crystal	symmetry	system	functional	remark	result	experiment
half-Heusler TiNiSn	F-43m	+0.75% biaxial strain in the (001) plane	rev-vdW-DF2	-	strain energy Es 1.474 meV per atom; average in-plane stress (tensile positive) 1.768 GPa	-
A15 Cr3Si	-	-	DFT-PBEsol	-	theoretical density 6.867 g/cc; average nearest-neighbor distance 2.298 angstrom; length of lattice vector a 4.465 angstrom; mean Cr-site bond distance (CN = 14) 2.595 angstrom	density 6.4 g/cm³, a = 4.56 Å (cubic)
NaBiO2	C2/c	-0.75% uniaxial strain along [001]	PBE+D4	-	V/N 15 Å³/atom	unstrained NaBiO2 (C2/c): volume 15.60 Å³/atom (diffraction)
MgN2Sn	P3m1	external pressure of 8 GPa	DFT-r2SCAN	-	calculated minimum direct band gap 0.274 eV	MgN2Sn (alloy, Fm-3m) at ambient pressure: band gap 2.3 eV
BaCa3O4	C2/m	-	WC	-	calculated band gap 3.0 eV	-
Ag3Mn17Sb3Sn3	P31m	-	DFT-PBE	-	length of lattice vector a 7.626 angstrom; lattice constant c 8.135 angstrom	-
AlTh	Cmcm	-	PET-OMat-S (machine-learned potential)	-	V/N 27 Å³/atom	-
AgAlS2	P3m1	uniaxial [1-100] strain of -1%	DFT-PBEsol	without LO-TO splitting	highest-frequency Γ mode without LO–TO splitting 449 cm⁻¹	-
Al4SSe2Te	-	isolated sheet, ε_biax = +1.5% in plane	DFT-PBE	doubtful	E_vac − E_CBM 3.9 eV	-
Hf2ZrTiS8	P2/m	+4.5% uniaxial strain along [010]	PET-OMat-S+D3(BJ) (machine-learned potential)	-	V/N 21 Å³/atom	-
K5PS4Cl2	Amm2	on the lattice of Ag5PS4Cl2	DFT-PBEsol	-	average nearest-neighbor distance 2.384 angstrom; mean first-shell distance at the K site 2.706 angstrom	-
Ni	Fm-3m	-	AM05	-	average DOS within approximately ±0.2 eV of the Fermi level 1.631 states/eV per atom; average vF 2.936 10⁵ m/s; electron spin polarization in an energy window around EF -79.26 %; largest atomic spin magnetic moment 0.660 μ_B	ordered moment 0.62 μB (for Ni, neutron scattering)
PtSiV	F-43m	-	PET-OMat-S (machine-learned potential)	-	V/N 16 Å³/atom	-
CN2Nb2Zr	P-3m1	-	DFT-r2SCAN	-	average DOS within approximately ±0.2 eV of the Fermi level 0.366 states/eV per atom	-
NbTa2	P-3m1	-	DFT-PBEsol	-	theoretical density 13.86 g/cc; average nearest-neighbor distance 2.906 angstrom; length of lattice vector a 2.906 angstrom; lattice constant c 7.447 angstrom; mean Ta-site bond distance (CN = 12) 2.950 angstrom	-
CoGeNiSi	P21/m	-3% isotropic strain within the (001) plane	DFT-PBEsol	-	V/N 12 Å³/atom	-